Computed values

We ran DFT (r2SCAN) on B2 HoHg and found that its mean atomic volume is 24.8 Å3/atom. Measurements on it find a volume of 24.51 Å³/atom (diffraction).
When LuIr3 (P63/mmc) is calculated with DFT (PBE), the E_form is -0.41 eV/atom.
When BaPtIn2 (Cmcm) is calculated with DFT (PBE), the mean atomic volume is 27.6 Å3/atom.
When LaMgAgP2 (P3m1) is calculated with hybrid DFT (HSE06), the computed Eg^dir is 2.04 eV.
When La3CuSnS7 (P63) is calculated with r2SCANh, the E_form is -1.84 eV/atom.
When LaPt2Al (R-3m) is calculated with DFT (PBE), the density is 11.95 g/cm^3, the ΔE vs. competing phases is 10 meV atom⁻¹, the cohesive energy of the solid is 5.79 eV/atom and the total density of states (TDOS) at EF is 0.34 per eV per atom.
When Li4SiO4 (P-43n) is calculated with PBE0, the computed E_gap is 8.33 eV.
We ran r2SCAN+rVV10 on KOH·4H2O (Cmm2) and found that its density is 1.87 g/cm^3, its ΔE vs. competing phases is 23 meV atom⁻¹ and its cohesive energy of the solid is 3.57 eV/atom.
We ran DFT (r2SCAN) on Rh3AgZn4 (Im-3m) and found that its mean atomic volume is 13.7 Å3/atom.
When alpha-cristobalite GeO2 (P41212) is calculated with DFT (PBE), the computed E_gap is 3.25 eV. Experiment gives GeO2 (rutile, P42/mnm) an optical gap of 5.35 eV (direct-allowed transition).
We ran r2SCAN+rVV10 on enargite-type Cu3PSe4 and found that its density is 5.55 g/cm^3, its ΔE vs. competing phases is -33 meV atom⁻¹ and its cohesive energy of the solid is 3.54 eV/atom.
We ran DFT (r2SCAN) on ErRhGeH (Pnma) and found that its density is 10.00 g/cm^3 and its total density of states (TDOS) at EF is 0.313 per eV per atom.